Calculated properties

| formula | space group | case | theory | remark | computed energy gap [eV] | observed |
|---|---|---|---|---|---|---|
| vanadium platinum telluride (VPtTe₄) | #10 | -1% (001) biaxial strain | PBE | - | 0.00 | - |
| YLuSi2O7 | C2 | +1.6% biaxial strain in the (001) plane, other dimensions held | SCAN | - | 5.00 | - |
| GeSi₂N₄ | #6 | sheared by +1.5% between the [010] and [100] axes | HSE06@PBE | - | 5.02 | - |
| cadmium metastannate | #12 | +2% (010) biaxial strain | SCAN | - | 0.73 | unstrained CdSnO3 (perovskite): band gap 3.0 eV |
| bismuth lead hafnium oxide (Bi₂PbHfO₆) | #148 | at a pressure of 3 GPa | PBEsol+SOC | - | 1.15 | - |
| Hf4S3Te3Se2 | - | sheet, +1% biaxial strain in its plane | HSE06 | - | 0.39 | - |
| elemental silicon | #217 | at a pressure of 0.5 GPa | PBE0@PBE | - | 2.50 | Si (Fd-3m): band gap 1.14 eV (undoped) |
| barium indium niobium oxide (Ba₄InNbO₈) | #12 | at a pressure of 3 GPa | HSE06@PBE | - | 4.22 | - |
| indium gallium phosphide (InGaP₂) | #156 | - | PBEsol | - | 0.61 | Ga0.5In0.5P (alloy, F-43m): band gap 1.9 eV (298 K, direct, random alloy (disordered Ga/In)) |
| barium scandium niobium oxide (Ba₂ScNbO₆) | #25 | +2.4% (010) biaxial strain | r²SCAN | - | 1.83 | - |
| rutile SnO2 | P42/mnm | at 8 GPa | GW (G0W0 from PBE) | - | 2.75 | SnO2 (rutile, P42/mnm) at ambient pressure: band gap 3.5 eV |
| potassium copper hydride (KCuH₃) | #140 | - | HSE06 | - | 0.00 | - |
| MgZn3O4 | Amm2 | +2.25% uniaxial strain along [001], other dimensions held | PBEsol | - | 1.12 | Mg0.25Zn0.75O (alloy, wurtzite, P63mc): band gap 3.8 eV (film, 300 K, optical absorption) |
| ZrTi3O8 | C222 | +2.4% shear strain between [100] and [010] | PBE | doubtful: the cells may differ in a second way, such as a distortion that only some of them made, so their differences needn't come from the stated change | 2.30 | - |
| Ag6AlBi | Pmm2 | on the lattice of Ag6InBi | PBEsol | - | 0.00 | - |
| AlSb | F-43m | - | GW (G0W0 from PBEsol) | - | 1.74 | band gap 1.62 eV (zincblende) |
| laurite (ruthenium disulphide) | - | relaxed from P1 | PBE | - | 0.70 | band gap 1.4 eV (laurite, approximate value) |
| InHgAsS3 | Cc | - | PW91 | - | 0.86 | - |
| wurtzite AlP | P63mc | +1.12% shear strain between [11-20] and [0001] | AM05 | - | 1.85 | unstrained AlP (F-43m): band gap 2.45 eV (300 K, indirect absorption edge) |
| Si₃C₂Ge | #8 | -1.6% (001) biaxial strain | PBEsol | - | 0.00 | - |
| caesium peroxide | #71 | +1% (100) biaxial strain | vdW-DF-C09 | - | 1.99 | - |
| tungsten disulphide | #205 | - | rev-vdW-DF2 | - | 0.00 | WS2 (P63/mmc): band gap 1.4 eV (bulk, indirect) |
| Ga₄PAs₃ | #156 | at a pressure of 3 GPa | PW91 | - | 0.65 | Ga4PAs3 (alloy, F-43m): band gap 1.72 eV (film, photoluminescence) |
| InBN₂ | #156 | - | GW (G0W0 from PBE) | - | 1.47 | - |
| carbon dioxide | #180 | - | HSE03 | - | 8.19 | - |
| PbGeSSe | #26 | - | PBE0@PBE | - | 1.79 | - |
| tungsten molybdenum rhenium sulfide (WMo₂ReS₈) | #44 | +1.6% (010) biaxial strain | GFN1-xTB (tight binding) | doubtful: it relaxed to a cell whose proportions differ from the given one's by over 8% | 0.00 | - |
| tantalum lead selenide (TaPbSe₂) | #187 | at a pressure of 1 GPa | r²SCAN | - | 0.00 | TaPbSe2 (P-6m2) at ambient pressure: band gap 0 eV (a metal, no gap) |
| L10 PtFe | P4/mmm | at 3 GPa | PBEsol | - | 0.00 | - |
| NbVCSi | #123 | - | LDA (VWN) | - | 0.00 | - |
| HfZrWMo₃ intermetallic | #160 | - | r²SCAN | - | 0.00 | - |
| gold gallium chloride (AuGaCl₄) | #12 | - | revPBE+D3(BJ) | - | 1.11 | - |